Simulation summary

PET-OMat-S (machine-learned potential) predicts that CaMg5P4 [P-3m1] has a formation enthalpy of -0.81 eV atom⁻¹.

Measurements on unstrained AuSn (P63/mmc) find a volume of 22.35 Å³/atom (diffraction). HSE12 gives yuanjiangite (AuSn) (-1% strain applied along the [0001] axis) a mean atomic volume of 22.8 Å^3/atom.

hybrid DFT (HSE06) gives BaMg [P4/mmm] a near-Fermi-level density of states (DOS, window half-width ≈ 0.2 eV) of 0.774 states/eV per atom and a mean Fermi speed of 5.325 10⁵ m/s.

hybrid DFT (HSE06) gives Ti2InN [P63/mmc] a mean atomic volume of 14.1 Å^3/atom.